Simulation summary

γ-MoC in P-6m2, (11-20) surface, 4.3 Å film
functional: GGA-PBEsol
specific surface energy: 3.77 J/m^2

ilmenite-type MgGeO3(0001), 18.6 Å film
functional: GGA-PBEsol
calculated smallest valence-to-conduction band gap at the same k-point: 3.705 eV
expt.: bulk MgGeO3 (Pbca): optical gap = 5.68 eV (polycrystal, 295 K, diffuse reflectance)

Ge3SSeTe, gallium incorporated on the germanium sublattice (Ga_Ge) (next to 3 Se) in a sheet, 1 in 12
functional: PET-MAD-S 1.6 (machine-learned potential)
remark: doubtful: it includes the strain energy of another functional's geometry
substitution energy: -0.57 eV

cubic Ag2O in Pn-3m
functional: r²SCAN
cell length a: 4.754 angstrom
calculated density: 7.163 g cm⁻³
mean nearest-neighbour (NN) spacing: 2.059 angstrom
minimum atomic pair distance r_min: 2.059 angstrom
expt.: a = 4.73 Å (cuprite type), density = 7.143 g/cm³

Ga2In2PAs3 in No. 25, neutral antisite indium on the phosphorus sublattice (In_P), 32-atom cell, from the pure elements
functional: GGA-PBE
defect formation energy: 1.99 eV

diamond cubic Si in Fd-3m, (111) surface, 12.6 Å film, hydrogen-capped
functional: PET-OMat-S (machine-learned potential)
γ (relative to bulk and molecular H2): 0.063 J/m^2

Pb6TeSe2S3 in No. 12
functional: LDA
remark: doubtful: the gap is so narrow that the bands may be inverted
effective mass of electrons: 0.12 m_0

TaWS3Se in No. 156, phosphorus incorporated on the selenium sublattice (P_Se), 1 in 4
functional: PBE+D3(BJ)
remark: doubtful
N(E) within ~0.4 eV of EF: 0.472 states/eV per atom